[HSE06+D3] monoclinic Mg7Si4O14(OH)2 [C2, No. 5]: orientation-averaged shear modulus G = 100 GPa, polycrystalline elastic modulus E = 248 GPa, ν_iso = 0.233
[an optimally tuned hybrid with spin-orbit coupling] bromargyrite (AgBr), with r2SCAN cell and atomic positions: calculated lowest direct bandgap = 4.43 eV [lab value: AgBr (phase not stated): smallest direct gap 4.44 eV (4.2 K, exciton peak plus binding energy, optical absorption)]
[rev-vdW-DF2] cubic Tl3TaS4 [I-43m, No. 217]: calculated bandgap energy = 2.5 eV [lab value: band gap 2.6 eV]
[RPBE] beta-MgMoO4 [C2/m, No. 12]: calculated lowest direct bandgap = 3.74 eV [lab value: optical gap 4.97 eV (the energy at which the edge's Urbach tails converge, from 100 to 500 K, by optical absorption, on a single crystal)]
[HSE06+D3] bütschliite K2Ca(CO3)2: average volume per atom = 13 A^3/atom [lab value: volume 13.83 Å³/atom (diffraction)]
[r2SCAN+rVV10] Pd2ZrIn [Fm-3m]: ΔEf = -0.8 eV/atom
[r2SCAN0] tetragonal HgIn2Te4 [I-42m, No. 121]: calculated lowest direct bandgap = 2.08 eV [lab value: band gap 0.9 eV (defect stannite, single crystal, 300 K, direct, E perpendicular to c, electroreflectance)]
[BEEF-vdW, Reuss's bound, as under hydrostatic pressure] rhombohedral PdCrO2 [R-3m, No. 166]: bulk modulus B0 = 149 GPa